{"formula": "SrMgSn2O6", "sg": "R3", "xc": "mBJ", "calculated minimum direct band gap [eV]": 4.554}
{"formula": "ordered Ga0.5Al0.5As", "sg": "Pmm2", "xc": "HSE06", "calculated minimum direct band gap [eV]": 1.959}
{"formula": "CaGa4O7", "sg": "C2/c", "case": "sheared by +3% between the [100] and [010] axes", "xc": "HSE06", "remark": "doubtful: the cell may not be fully relaxed", "calculated minimum direct band gap [eV]": 4.444}
{"formula": "RbYO2", "sg": "R-3m", "case": "sheared by +2.25% between the [11-20] and [1-100] axes", "xc": "LDA", "calculated minimum direct band gap [eV]": 3.490}
{"formula": "C6H4F8N2O6", "sg": "P-1", "case": "ε_biax = +1.6% in the (100) plane", "xc": "evGW@r2SCAN", "calculated minimum direct band gap [eV]": 10.57}
{"formula": "Al2SiO5", "sg": "Pnnm", "case": "at 8 GPa", "xc": "WC", "calculated minimum direct band gap [eV]": 5.185, "experimental value": "Al2SiO5 (andalusite, Pnnm) at ambient pressure: band gap 9.2 eV (300 K, normal-incidence specular reflectance)"}
{"formula": "AuAsO4", "sg": "C2/c", "xc": "r²SCAN", "calculated minimum direct band gap [eV]": 2.360}
{"formula": "Ag2PbSiO4", "sg": "I-4", "xc": "PBE0", "calculated minimum direct band gap [eV]": 3.488}
{"formula": "PbFCl-type BiOBr", "case": "ε_biax = -4.5% in the (001) plane", "xc": "rev-vdW-DF2", "calculated minimum direct band gap [eV]": 2.953, "experimental value": "unstrained BiOBr (P4/nmm): smallest direct gap 3.0 eV (293 K, optical absorption)"}
{"formula": "ordered K0.5Na0.5Sr0.5Ca0.5I3", "sg": "R3", "case": "-1% [11-20] uniaxial strain", "xc": "HSEsol", "calculated minimum direct band gap [eV]": 4.932}
{"formula": "C14H12N2O4", "sg": "P-1", "case": "ε_biax = +0.8% in the (001) plane", "xc": "DD-RSH-CAM", "calculated minimum direct band gap [eV]": 5.862}
{"formula": "LaTaN2O", "sg": "Fmmm", "case": "+1.5% biaxial strain in (001), no Poisson relaxation", "xc": "PBE0", "calculated minimum direct band gap [eV]": 2.232, "experimental value": "unstrained LaTaN2O (alloy, Imma): band gap 2.0 eV (optical measurement)"}
{"formula": "AgGa2S3Cl", "sg": "Cm", "xc": "HSE06", "calculated minimum direct band gap [eV]": 2.635}
{"formula": "BaBiLiSSe2", "sg": "Cmcm", "xc": "rSCAN", "calculated minimum direct band gap [eV]": 1.848}
{"formula": "ordered Mg0.5Cd0.5Se0.5Te0.5", "sg": "R3m", "xc": "evGW0@PBEsol", "calculated minimum direct band gap [eV]": 1.935}
{"formula": "CsH5P2O8", "sg": "P-1", "xc": "HSE06", "calculated minimum direct band gap [eV]": 7.698}
{"formula": "SnPb4S2Te3", "sg": "I4mm", "xc": "PBEsol", "remark": "doubtful: the gap is so narrow that the bands may be crossed or inverted", "calculated minimum direct band gap [eV]": 0.052}
{"formula": "LaLiCdAs2", "sg": "P3m1", "case": "ε_biax = -1.5% in the (0001) plane", "xc": "HSE06", "calculated minimum direct band gap [eV]": 1.606, "orientationally averaged effective hole mass (harmonic average) [m₀]": 0.225, "E_strain [meV atom⁻¹]": 4.204, "average in-plane stress (tensile positive) [GPa]": -1.911}
{"formula": "CdZrO3", "sg": "Pnma", "case": "at a pressure of 10 GPa", "xc": "DD-RSH-CAM", "calculated minimum direct band gap [eV]": 5.307}
{"formula": "Zn2SnSe4", "sg": "I-4", "xc": "evGW@r2SCAN", "calculated minimum direct band gap [eV]": 2.257}
{"formula": "tetragonal InTe", "case": "+2.4% [001] uniaxial strain", "xc": "HISS", "calculated minimum direct band gap [eV]": 0.566, "median of the optical transition energies [eV]": 3.528, "experimental value": "unstrained InTe (I4/mcm): band gap 0.22 eV (polycrystal, optical absorption)"}
{"formula": "CsScH2P2O8", "sg": "P21/c", "case": "+4.5% uniaxial strain along [100], other dimensions held", "xc": "HSEsol+SOC", "calculated minimum direct band gap [eV]": 6.735}
{"formula": "Na2CdSnSSe3", "sg": "Cm", "xc": "SCAN0", "calculated minimum direct band gap [eV]": 2.954}
{"formula": "Li2BeSiTe4", "sg": "P1", "case": "ε_biax = +1.5% in the (001) plane", "xc": "HSE06", "calculated minimum direct band gap [eV]": 1.397}